r²SCAN+rVV10 run on sodium holmium telluride NaHoTe2 (space group No. 166) (remark: 4f levels left out) finished: theoretical electronic band gap = 1.45 eV
HSE06 run on Ti7Mo(CO3)16 (space group No. 2) finished: theoretical electronic band gap = 1.92 eV
DD-RSH-CAM with spin-orbit coupling run on ordered BeSn0.5Si0.5P2 (space group No. 82) finished: theoretical electronic band gap = 1.70 eV
HSE06 run on sodium zinc selenide Na2ZnSe2 (space group No. 72) finished: theoretical electronic band gap = 2.95 eV [measured: band gap 2.9 eV (powder, diffuse reflectance)]
r2SCAN run on Ca2In (space group P63/mmc) finished: theoretical electronic band gap = 0.00 eV
r²SCAN+U run on Sr8Y3Cu8CrNb4O32 (space group P1) finished: theoretical electronic band gap = 1.05 eV
HSE06 run on KMgSb (space group P4/nmm) finished: theoretical electronic band gap = 1.88 eV
r2SCAN run on bismuth zinc oxide Bi4ZnO9 (space group No. 13) finished: theoretical electronic band gap = 1.64 eV
DD-r²SCANH with spin-orbit coupling run on In2TeSe4 (space group No. 87) finished: theoretical electronic band gap = 2.18 eV
r2SCAN run on Mg-Pd-Au compound Mg3Pd3Au2 (space group No. 55) finished: theoretical electronic band gap = 0.00 eV
r²SCANh run on Mg16Ti7GeO32 (space group No. 5) finished: theoretical electronic band gap = 4.99 eV
r²SCAN+rVV10 run on ferroelectric LiNbO3 finished: theoretical electronic band gap = 4.00 eV [measured: optical gap 3.85 eV (single crystal, congruent composition, absorption edge at 322 nm)]
DD-RSH-CAM run on Na24Er7BiBr48 (space group P-1) (remark: 4f levels left out) finished: theoretical electronic band gap = 6.08 eV
HSE06 run on SiAs (space group No. 164) finished: theoretical electronic band gap = 1.05 eV [measured: SiAs (C2/m): band gap 1.45 eV (powder, diffuse reflectance)]
r2SCAN run on ordered Hg0.2Zn0.8Te0.2Se0.8 (space group No. 44) finished: theoretical electronic band gap = 0.59 eV
HSE06 run on silver bismuth selenide Ag3BiSe3 (space group No. 161) finished: theoretical electronic band gap = 1.26 eV
r²SCAN+rVV10 run on CsSc(SeO3)2 (space group No. 173) finished: theoretical electronic band gap = 4.69 eV [measured: CsSc(SeO3)2 (Pnma): optical gap 5.2 eV (298 K, UV-vis diffuse reflectance)]
HSE06 run on Si2Te (space group No. 63) finished: theoretical electronic band gap = 0.12 eV
HSE06 run on aluminum tin telluride Al2SnTe (space group No. 115) finished: theoretical electronic band gap = 0.98 eV
r2SCAN run on ZnBeSi2N4 (space group No. 7) finished: theoretical electronic band gap = 5.09 eV
HSE06 run on perovskite BaZrS3 (space group Pnma) finished: theoretical electronic band gap = 1.82 eV [measured: band gap 1.73 eV (perovskite, direct, UV-Vis and photoluminescence)]
r2SCAN run on Ba-Pd-Sn compound BaPd2Sn (space group No. 62) finished: theoretical electronic band gap = 0.00 eV
HSE06 run on N-phase NaNbO3 finished: theoretical electronic band gap = 4.30 eV [measured: NaNbO3 (Pbcm): band gap 3.4 eV (approximate typical value)]
G0W0 with spin-orbit coupling run on ordered GeSe0.875S0.125 (space group No. 2) finished: theoretical electronic band gap = 1.58 eV
HSE06 run on Zn4BeS5 (space group I-4m2) finished: theoretical electronic band gap = 3.67 eV
r²SCAN0 run on Y8Sc7SbO24 (space group No. 2) finished: theoretical electronic band gap = 4.30 eV
HSE06 run on Cd(SH)Cl (space group No. 186) finished: theoretical electronic band gap = 3.67 eV
an optimally tuned hybrid with spin-orbit coupling run on chalcopyrite LiInTe2 (space group I-42d) finished: theoretical electronic band gap = 2.52 eV [measured: band gap 1.5 eV (tetragonal, direct)]
r²SCANh run on Hg8Cd7TiTe8S8 (space group No. 1) finished: theoretical electronic band gap = 0.29 eV
HSE06 run on ordered Hg0.25Zn0.75Te (space group No. 215) finished: theoretical electronic band gap = 1.60 eV
r²SCAN+rVV10 run on rhombohedral AgBiSe2 (space group No. 166), NM calculation finished: theoretical electronic band gap = 0.45 eV [measured: AgBiSe2 (P-3m1): band gap 0.6 eV (at an unstated temperature)]
HSE06 run on CuAl2Cr3S8 (space group R3m) finished: theoretical electronic band gap = 2.08 eV